| compound | symmetry | system | measured | functional | remark | result |
|---|---|---|---|---|---|---|
| CsGeAs | P3m1 | - | - | PBEsol+D3 | without LO-TO splitting | top zone-centre optical mode 244 cm-1 |
| LaRhAs | I41md | under biaxial strain of -0.75% in the (001) plane | unstrained LaRhAs (I41md): volume = 21.84 Å³/atom (diffraction) | PBEsol | - | V/N 21.2 Å³ per atom |